Computed values

r2SCAN meta-GGA predicts that hexagonal copper monoselenide has an average DOS within approximately ±0.4 eV of the Fermi level of 0.330 states/eV per atom.
GGA-PBE predicts that delafossite copper indium oxide has a computed band gap of 0.25 eV.
GGA-PBEsol predicts that Sn3SiO8 in Cmmm, no. 65 has an a-axis lattice constant of 6.533 Å, a cell length b of 6.546 Å, a lattice constant c of 6.184 Å, a ρ of 6.433 g cm⁻³ and a ⟨dNN⟩ of 1.910 Å.
GGA-PBE gives Hf3P2S3 in P-62m (+1% biaxial strain in the (0001) plane) an atomic volume of 19.8 Å³/atom.
GGA-PBEsol predicts that WC-type niobium mononitride in P-6m2, no. 187 has an atomic volume of 10.6 Å³/atom. Experimentally, it has a volume of 10.44 Å³/atom (diffraction).
GGA-PBEsol predicts that BaSrTi2O6 (BST 50/50) in Pmm2, no. 25 (+0.75% strain applied along the [100] axis) (remark: doubtful) has a hole eff. mass (directional harmonic avg.) of 1.134 m0.
r2SCAN meta-GGA predicts that Pb2SeTe in P3m1 has an E_f of -0.44 eV per atom.
DFT-LDA predicts that WMo3C4 (tungsten molybdenum carbide) in P63/mmc, no. 194 (+1.2% equibiaxial strain in (0001)) has an average DOS within approximately ±0.4 eV of the Fermi level of 0.348 states/eV per atom, an E_strained − E_unstrained of 6.505 meV per atom and a mean biaxial stress (tension positive) of 8.261 GPa.